Calculated properties

| Formula | Symmetry | System | Theory | Result | observed |
|---|---|---|---|---|---|
| palmierite-type Ba3Nb2O8 | - | - | hybrid DFT (HSE06) | a-axis lattice constant 6.096 Å; c-axis length 21.20 Å | a = 6.048, c = 21.289 Å (diffraction) |
| In3Ga2AlAs6 | Pm | Bi substituting for As (site 4 of 6), 1 in 24 | DFT (r2SCAN) | a-axis lattice constant 7.244 Å; b-axis length 4.180 Å; c-axis length 10.27 Å; mean dopant-site bond length (CN = 4) 2.752 Å; relative change in volume per atom 1.362 % | - |
| WC-type niobium nitride | P-6m2 | point defect Ni_Nb, site fraction 1/18 | DFT (r2SCAN) | a-axis lattice constant 2.950 Å; c-axis length 2.860 Å; mean dopant-site bond length (CN = 6) 2.321 Å; relative change in volume per atom -0.756 % | - |
| In5Ga2Sn4 | C2/m | point defect Pb_Sn (8-fold site), site fraction 1/12 | DFT (r2SCAN) | a-axis lattice constant 20.76 Å; b-axis length 3.205 Å; c-axis length 8.845 Å; mean dopant-site bond length (CN = 8) 3.255 Å; relative change in volume per atom 0.522 % | - |